Computed values

r2SCAN+rVV10 predicts that a (112̄0) slab of Co-Zn compound Co₃Zn (P6̄m2, hexagonal) (6.3 Å thick) has a net spin moment of 1.3 Bohr magnetons per atom.
GGA-PBEsol predicts that the Sc-Zn-Ga compound Sc₂ZnGa (Fm3̄m, cubic) has a near-Fermi-level density of states (DOS, window half-width ≈ 0.4 eV) of 0.639 states/eV per atom.
HSE12 gives titanium boride (Ti₂B₃) (C2/c, monoclinic) a near-Fermi-level density of states (DOS, window half-width ≈ 0.4 eV) of 0.193 states/eV per atom.
OFR2 gives a neutral Sr-site vacancy (V_Sr) in strontium manganese iron oxide (Sr₂MnFeO₆) (P4/mmm, tetragonal) (pure-element reservoirs, 40-atom supercell) (remark: doubtful: it includes the strain energy of another functional's geometry) a defect formation enthalpy ΔH_f of 8.3 eV.
WC gives a (1 1 0) slab of La-Pt-Au-Ga compound LaPtAuGa₂ (P4/nmm, tetragonal) (8.7 Å thick) a work function Φ of 3.7 eV.
GGA-PBEsol predicts that a neutral Ni-site vacancy (V_Ni) in magnesium nickel oxide (Mg₃NiO₄) (Cmmm, orthorhombic) (supercell size: 32 atoms) has a net magnetic moment of the simulation cell (spin only) of 4 Bohr magnetons and a maximum local spin moment of 1.114 Bohr magnetons.
r2SCAN meta-GGA gives RuIr₃Pt₂Ni₂Si₈ (Cm, monoclinic) a V/N of 13 Å^3/atom.
GFN1-xTB (tight binding) predicts that BN (P6̄m2, hexagonal) has a calculated largest spacing between adjacent energy levels near the Fermi level of 3.972 eV and a calculated energy separation between the highest filled and lowest empty states of 3.972 eV. When it is measured, the optical gap is 6.04 eV (deep-UV cryogenic micro-photoluminescence of the exciton).
GGA-PBEsol gives a neutral Ti vacancy (site 2 of 3) in Ti3PtSi4 (Pm) (32-atom cell) a near-Fermi-level density of states (DOS, window half-width ≈ 0.4 eV) of 0.575 states/eV per atom.
HISS predicts that a (112̄0) slab of titanium cobalt nickel silicide (Ti₂Co₂NiSi₄) (P3̄m1, trigonal) (3.8 Å thick) has a work function Φ of 4.2 eV.
HISS+SOC gives lutetium zirconium oxide (Lu₂ZrO₅) (Cmcm, orthorhombic) a calculated electronic band gap of 6.5 eV.
r2SCAN meta-GGA predicts that S replacing O (S_O) in a sheet of Sr₂ZnO₂I₂ (1 out of 8) has an E_vac − E_VBM of 5.3 eV.